{"compound": "AgCoS2", "space_group": "R-3m", "method": "r²SCAN", "volume [Å³/atom]": 17.2}
{"compound": "tetragonal LaCoNiP2", "space_group": "I-4m2", "system": "+2% biaxial strain in the (001) plane", "method": "HSE06", "volume [Å³/atom]": 16.2}
{"compound": "trigonal ScInAlN3", "space_group": "P3m1", "system": "+1% biaxial strain in the (0001) plane", "method": "PET-OMat-S (machine-learned potential)", "volume [Å³/atom]": 11.2}
{"compound": "tetragonal ScNb4Cu", "space_group": "P4/mmm", "method": "r²SCAN", "volume [Å³/atom]": 17.7}
{"compound": "orthorhombic BaZnAuGa2", "space_group": "Imm2", "method": "HSE06", "volume [Å³/atom]": 22.7}
{"compound": "tetragonal Au2Cu", "space_group": "I4/mmm", "method": "r²SCAN", "volume [Å³/atom]": 15.6}
{"compound": "tetragonal ScRhNi2", "space_group": "P4/mmm", "method": "MS-B86bl", "volume [Å³/atom]": 13.4}
{"compound": "orthorhombic NbRuRhPt", "space_group": "Pmmm", "method": "r2SCAN-L", "volume [Å³/atom]": 15.0}
{"compound": "Au2In2PbSb", "space_group": "R3m", "method": "r2SCAN-L", "volume [Å³/atom]": 26.4}
{"compound": "monoclinic GaHBr", "space_group": "C2/m", "method": "PBEsol", "volume [Å³/atom]": 25.8}
{"compound": "tetragonal ZrSe", "space_group": "P4/nmm", "method": "PBEsol", "volume [Å³/atom]": 19.6}
{"compound": "trigonal CdSn2Se2Te", "space_group": "P3m1", "method": "PET-MAD-S 1.6 (machine-learned potential)", "volume [Å³/atom]": 27.8}
{"compound": "orthorhombic Sr2AuZn", "space_group": "Amm2", "method": "PET-MAD-S 1.6 (machine-learned potential)", "volume [Å³/atom]": 30.1}
{"compound": "tetragonal ScPt2Ga", "space_group": "I-4m2", "method": "HSE06", "volume [Å³/atom]": 16.0}
{"compound": "rhombohedral InGa5BAs7", "space_group": "R3m", "method": "SG4", "volume [Å³/atom]": 22.0}
{"compound": "orthorhombic ordered In0.2Al0.8N", "space_group": "Imm2", "system": "-3% biaxial strain in the (001) plane", "method": "r²SCAN", "volume [Å³/atom]": 11.0}
{"compound": "monoclinic HfO2", "space_group": "P21/c", "system": "at 4 GPa", "method": "PET-MAD-S 1.6 (machine-learned potential)", "volume [Å³/atom]": 11.3, "measured": "HfO2 (P21/c) at ambient pressure: volume = 11.53 Å³/atom (diffraction)"}
{"compound": "cubic RbTaF6", "space_group": "Fm-3m", "method": "B3PW91", "volume [Å³/atom]": 27.2}
{"compound": "MgCd2ZnTe4", "space_group": "R3m", "method": "LDA", "volume [Å³/atom]": 31.8}
{"compound": "orthorhombic Ru2PdPtO8", "space_group": "Immm", "method": "r²SCAN", "volume [Å³/atom]": 10.6}
{"compound": "rhombohedral MnAgF6", "space_group": "R-3", "method": "r²SCAN", "remark": "doubtful", "volume [Å³/atom]": 12.7}
{"compound": "monoclinic Y4S4TeSe", "space_group": "C2/m", "method": "PBEsol", "volume [Å³/atom]": 27.9}
{"compound": "monoclinic Cu2CdSiSeTe3", "space_group": "Cm", "system": "-1% uniaxial strain along [100]", "method": "r2SCAN+SOC", "volume [Å³/atom]": 26.4}
{"compound": "orthorhombic PtIr3", "space_group": "Cmmm", "method": "LDA", "volume [Å³/atom]": 14.2}